Simulation summary

MACE-MPA-0 (machine-learned potential) run on Ba2ZnN2 (I4/mmm), -2% biaxial strain in the (100) plane (remark: without LO-TO splitting) finished: highest phonon wavenumber at q = 0 (without LO–TO splitting) = 670 cm-1
PBE+D2 run on TiSiC2 (P3m1) (remark: without LO-TO splitting) finished: highest phonon wavenumber at q = 0 (without LO–TO splitting) = 731 cm-1
DFT-PBEsol run on Ge3Si5 (Pmm2), +4.5% biaxial strain in the (001) plane (remark: without LO-TO splitting) finished: highest phonon wavenumber at q = 0 (without LO–TO splitting) = 441 cm-1
DFT-PBEsol run on LiPd (#187), +3% equibiaxial strain in (10-10), other strain components zero (remark: without LO-TO splitting) finished: highest phonon wavenumber at q = 0 (without LO–TO splitting) = 361 cm-1
PET-OMat-S (machine-learned potential) run on chalcopyrite AgInSe2, (001) plane strained biaxially by -2% (remark: without LO-TO splitting) finished: highest phonon wavenumber at q = 0 (without LO–TO splitting) = 195 cm-1 [expt.: unstrained AgInSe2 (I-42d): highest zone-centre phonon = 219 cm⁻¹ (single crystal, polarised far-infrared reflectivity at room temperature)]
RPBE run on CdHgMg2Se4 (#25) (remark: without LO-TO splitting) finished: highest phonon wavenumber at q = 0 (without LO–TO splitting) = 260 cm-1
DFT-PBEsol run on As2Sb2Zn4Zr (#123) (remark: without LO-TO splitting) finished: highest phonon wavenumber at q = 0 (without LO–TO splitting) = 214 cm-1
PBE+D3(BJ) run on HfSSe (#10), (100) plane strained biaxially by +2.25% (remark: without LO-TO splitting) finished: highest phonon wavenumber at q = 0 (without LO–TO splitting) = 302 cm-1
SevenNet-l3i5 (machine-learned potential) run on AlAsInSb (#160) (remark: without LO-TO splitting) finished: highest phonon wavenumber at q = 0 (without LO–TO splitting) = 328 cm-1
PET-OMat-S (machine-learned potential) run on GaInSe2, ultrathin sheet, uniaxially strained in-plane by -0.8%, normal to a shortest lattice vector (remark: without LO-TO splitting) finished: highest phonon wavenumber at q = 0 (without LO–TO splitting) = 254 cm-1
MACE-MPA-0+D3(BJ) (machine-learned potential) run on Br4MgZn (#10) (remark: without LO-TO splitting) finished: highest phonon wavenumber at q = 0 (without LO–TO splitting) = 280 cm-1
PET-OMAD-S (machine-learned potential) run on CuO (#131), (001) plane strained biaxially by +1.5% (remark: without LO-TO splitting) finished: highest phonon wavenumber at q = 0 (without LO–TO splitting) = 534 cm-1 [expt.: unstrained CuO (monoclinic tenorite, C2/c): highest zone-centre phonon = 633.5 cm⁻¹ (powder, in situ Raman)]
MACE-MPA-0 (machine-learned potential) run on GdO3Sc (#156) (remark: without LO-TO splitting) finished: highest phonon wavenumber at q = 0 (without LO–TO splitting) = 532 cm-1 [expt.: GdO3Sc (Pnma): highest zone-centre phonon = 669 cm⁻¹ (single crystal, polarized Raman scattering at room temperature)]
PET-OMat-S (machine-learned potential) run on In2AlP2Sb (Imm2) (remark: without LO-TO splitting) finished: highest phonon wavenumber at q = 0 (without LO–TO splitting) = 355 cm-1
DFT-PBEsol run on CdS3SeZn3 (#156) (remark: without LO-TO splitting) finished: highest phonon wavenumber at q = 0 (without LO–TO splitting) = 337 cm-1
DFT-PBEsol run on AuBe (#221) (remark: without LO-TO splitting) finished: highest phonon wavenumber at q = 0 (without LO–TO splitting) = 283 cm-1